Compound, Space group, System, Method, Remark, Top optical phonon [cm⁻¹], expt.
NaNbS2, P63/mmc, -3% biaxial strain in the (10-10) plane, PET-OMAD-S (machine-learned potential), without LO-TO splitting, 413, -
rubidium yttrium sulfide (RbYS2), R-3m, -, DFT (PBEsol), without LO-TO splitting, 269, -
hunchunite (Au2Pb), -, "biaxially strained by +3.6% in the (110) plane, cell otherwise fixed", EAM (force field), without LO-TO splitting, 98, -
MgSiN2, P3m1, -, DFT (PBE), without LO-TO splitting, 1024, "MgSiN2 (wurtzite-derived orthorhombic, Pna21): highest zone-centre phonon 1026 cm⁻¹ (powder, Raman)"
corundum-type Ga2O3, -, -1.2% (0001) biaxial strain, DFT (r2SCAN), without LO-TO splitting, 716, "Ga2O3 (corundum, R-3c): highest zone-centre phonon 686.7 cm⁻¹ (film, Raman scattering)"
Co-Ag-Al compound CoAgAl2, P3m1, -, EAM (force field), doubtful: it relaxed to a cell whose proportions differ from the given one's by over 8%; without LO-TO splitting, 304, -
MnFe, P-6m2, -, MACE-MPA-0 (machine-learned potential), without LO-TO splitting, 182, -
GeSi13, R3, -, DFT (PBEsol), without LO-TO splitting, 504, -
SrMg2CO, P3m1, -2.4% (10-10) biaxial strain, SevenNet-0 (machine-learned potential), without LO-TO splitting, 556, -
Pb-Sn compound Pb3Sn, R3m, -, SevenNet-l3i5 (machine-learned potential), without LO-TO splitting, 131, -
ordered Hf0.4Zr0.6O2, I4/mmm, -, DFT (PBE), without LO-TO splitting, 670, -
ordered Zr0.2Ti0.8N, R-3m, -, GFN1-xTB (tight binding), without LO-TO splitting, 491, -
GeSi5, P2/m, at 3 GPa, DFT (PBEsol), without LO-TO splitting, 519, -
barium strontium zinc oxide (BaSr2Zn3O6), C2, -, MACE-MPA-0 (machine-learned potential), without LO-TO splitting, 560, -
ordered CoNiGe0.5Si1.5, Pm, -, GFN1-xTB (tight binding), without LO-TO splitting, 382, -
alpha-Si3N4, -, "biaxially strained by -1.5% in the (10-10) plane, cell otherwise fixed", DFT (PBEsol), without LO-TO splitting, 1050, "unstrained Si3N4 (P31c): highest zone-centre phonon 1034 cm⁻¹ (powder, Raman spectroscopy at room temperature)"
ordered Zn3Ga0.5Al1.5O6, Cm, -, SevenNet-l3i5 (machine-learned potential), without LO-TO splitting, 735, -
cadmium telluride (CdTe), -, [110]–[001] shear strain: +4.5%, DFT (LDA), without LO-TO splitting, 152, unstrained CdTe (F-43m): highest zone-centre phonon 141 cm⁻¹ (Raman scattering)
gallium selenide (GaSe), -, 2D form, PBE+D3(BJ), without LO-TO splitting, 310, -
scandium barium tantalum oxide (ScBa2TaO6), Pmm2, -, MACE-MPA-0 (machine-learned potential), without LO-TO splitting, 734, -
indium bromide (InBr), Cmcm, in the InI lattice, DFT (LDA), without LO-TO splitting, 95, -
Cu-Pt-Ni compound Cu5Pt3Ni2, P2/m, -, MACE-MPA-0 (machine-learned potential), without LO-TO splitting, 232, -
B5P3AsSb, R3m, -, GFN1-xTB (tight binding), without LO-TO splitting, 783, -
Hg-Ti-Pt compound HgTiPt2, Fm-3m, -, DFT (PBE), without LO-TO splitting, 149, -
lead iron tin oxide (PbFe2SnO6), P4/mmm, -, MACE-MPA-0 (machine-learned potential), without LO-TO splitting, 544, -
Mg4SnSiO8, F-43m, -, DFT (PBEsol), without LO-TO splitting, 778, -
WMo, Cmmm, "+4.5% biaxial strain in the (010) plane, other dimensions held", CHGNet 0.3.0 (machine-learned potential), without LO-TO splitting, 81, -
BaMg2PAs, P4mm, -, PET-OMAD-S (machine-learned potential), without LO-TO splitting, 369, -
ordered W0.5Mo0.5S2, P-6m2, "biaxially strained by +2.25% in the (0001) plane, cell otherwise fixed", optB88-vdW, without LO-TO splitting, 440, -
niobium tungsten sulfide (NbWS4), P-6m2, +1.5% (0001) biaxial strain, GFN1-xTB (tight binding), without LO-TO splitting, 424, -
ordered Ge0.5Si0.5O2, P-42_1m, -, DFT (PBEsol), without LO-TO splitting, 873, -
GaBAs2, P-4m2, -, DFT (PBEsol), without LO-TO splitting, 607, -